rhombohedral SrTiN2 (space group R-3m, rhombohedral)
functional: PET-MAD-S 1.6 (machine-learned potential)
remark: without LO-TO splitting
ω_max(Γ): 658 cm-1

tetragonal TiSi3C4 (space group P-4m2, tetragonal)
functional: mBEEF
calculated bandgap energy: 1.44 eV

orthorhombic Bi2S2Se (space group Pnnm, orthorhombic)
functional: PET-OMat-S (machine-learned potential)
E_f: -0.32 eV/atom

hexagonal Ni2GeSb (space group P-6m2, hexagonal)
functional: WC
remark: doubtful
DOS near E_F (about ±0.2 eV): 0.515 states/eV per atom

trigonal CsKNaSb (space group P-3m1, trigonal)
functional: DFT-r2SCAN
remark: without LO-TO splitting
ω_max(Γ): 144 cm-1

orthorhombic VAl (space group Cmmm, orthorhombic)
functional: DFT-HSE06
DOS near E_F (about ±0.2 eV): 0.408 states/eV per atom
mean Fermi speed: 4.821 10⁵ m/s

monoclinic V4Pt (space group C2/m, monoclinic)
functional: BEEF-vdW
DOS near E_F (about ±0.2 eV): 1.146 states/eV per atom

cubic TaIrSi (space group F-43m, cubic)
functional: DFT-HSE06
calculated bandgap energy: 1.50 eV

tetragonal CuGeAs2 (space group I-42d, tetragonal)
functional: DFT-HSE06
DOS near E_F (about ±0.4 eV): 0.382 states/eV per atom

rhombohedral BaHfBi2 (space group R-3m, rhombohedral)
functional: MS-PBEl
DOS near E_F (about ±0.2 eV): 0.242 states/eV per atom
mean Fermi speed: 5.865 10⁵ m/s

cubic Mn3Rh (space group Pm-3m, cubic), +0.75% (001) biaxial strain
functional: MACE-MPA-0 (machine-learned potential)
energy relative to the unstrained structure: 0.747 meV per atom
average in-plane normal stress (+ tensile, − compressive): 1.206 GPa

rhombohedral Mg2NiAg3 (space group R-3m, rhombohedral)
functional: TM
DOS near E_F (about ±0.2 eV): 0.450 states/eV per atom

SnC2O4 (space group C2/c)
functional: DFT (LDA)
lowest optical phonon frequency at Γ (imaginary shown as negative): 73.20 cm-1

trigonal ordered CdSe0.5S0.5 (space group P3m1, trigonal), 4/4 SL
functional: DFT-r2SCAN
remark: doubtful: the k-mesh, or the interpolation on it, may be too coarse
orientation-averaged phonon thermal conductivity at 300 K: 5.563 W/(m·K)
in-plane (⊥ c) lattice thermal conductivity at 300 K: 5.986 W/(m·K)
c-axis κ_lat at 300 K: 4.717 W/(m·K)
directionally averaged lattice thermal conductivity at 300 K without isotope scattering: 5.711 W/(m·K)

ScBiOS2 (space group Ima2)
functional: SevenNet-0 (machine-learned potential)
remark: without LO-TO splitting
ω_max(Γ): 556 cm-1

cubic TiNbMoCu (space group F-43m, cubic)
functional: DFT-HSE06
DOS near E_F (about ±0.2 eV): 0.758 states/eV per atom
mean Fermi speed: 4.167 10⁵ m/s

AuSnSb2 (space group Cmmm), at 0.5 GPa
functional: DFT-HSE06
lowest optical phonon frequency at Γ (imaginary shown as negative): 27.72 cm-1

rhombohedral SrMg2P2O8 (space group R-3, rhombohedral)
functional: SevenNet-0 (machine-learned potential)
polycrystalline shear modulus in the Voigt-Reuss-Hill approximation: 44.01 GPa
polycrystalline Young's modulus (Hill): 108.1 GPa
elastic stiffness coefficient c11: 182.7 GPa
elastic stiffness coefficient c12: 65.03 GPa
elastic stiffness coefficient c13: 32.17 GPa
elastic stiffness coefficient c33: 64.40 GPa

cubic BaLu2O4 (space group Fd-3m, cubic)
functional: MACE-MPA-0 (machine-learned potential)
E_f: -3.48 eV/atom

orthorhombic B4P2AsSb (space group Amm2, orthorhombic), at 2.5 gigapascals
functional: PET-OMAD-S+D3(BJ) (machine-learned potential)
cell volume per atom: 12.9 Å3/atom

Pb4SSe2Te (space group P2/m), +1.6% biaxial strain in the (001) plane, other dimensions held
functional: PET-OMat-S (machine-learned potential)
energy relative to the unstrained structure: 4.574 meV per atom
average in-plane normal stress (+ tensile, − compressive): 1.440 GPa

tetragonal Sr3SiO5 (space group I4/mcm, tetragonal)
functional: DFT-r2SCAN
E_f: -3.22 eV/atom

tetragonal LiLa2CuO2Se2 (space group P-4m2, tetragonal), at the lattice parameters of LiLa2CuO2S2
functional: DFT-r2SCAN
remark: without LO-TO splitting
ω_max(Γ): 482 cm-1

trigonal Sr3SSe2 (space group P-3m1, trigonal), +1% [1-100] uniaxial strain
functional: DFT-HSE06
unit-cell parameter a: 4.408 Å
unit-cell parameter c: 10.70 Å
theoretical density: 4.203 g/cm3
mean nearest-neighbour distance: 3.085 Å
shortest S–X distance (X in the first shell): 3.051 Å
longest S–neighbour distance in the first coordination sphere: 3.068 Å

monoclinic In2AlP2As (space group Cm, monoclinic)
functional: DFT-r2SCAN
cell volume per atom: 24.7 Å3/atom

tetragonal NbCrN (space group P4/nmm, tetragonal)
functional: OFR2
cell volume per atom: 11.0 Å3/atom
experiment: volume = 11.36 Å³/atom (diffraction)

rhombohedral MgHg4S3Te2 (space group R3m, rhombohedral)
functional: MACE-MPA-0 (machine-learned potential)
remark: without LO-TO splitting
ω_max(Γ): 257 cm-1

La3O4I (space group P4/mmm)
functional: r²SCAN+D3(BJ)-ATM
electron effective mass: 1.86 m0

tetragonal LuSbO4 (space group I4_1/a, tetragonal)
functional: DFT-r2SCAN
cell volume per atom: 12.1 Å3/atom

cubic InTaO4 (space group F-43m, cubic)
functional: DFT-HSE06
calculated bandgap energy: 5.80 eV

monoclinic Ra2YBiO6 (space group C2/m, monoclinic)
functional: HSE06+BSE
E_b^exc of the direct-exciton ground state: 0.712 eV
BSE refractive index at 589 nm: 2.208

ScCu2GaO4 (space group P-3m1), at 4 GPa
functional: DD-RSH-CAM
calculated bandgap energy: 3.30 eV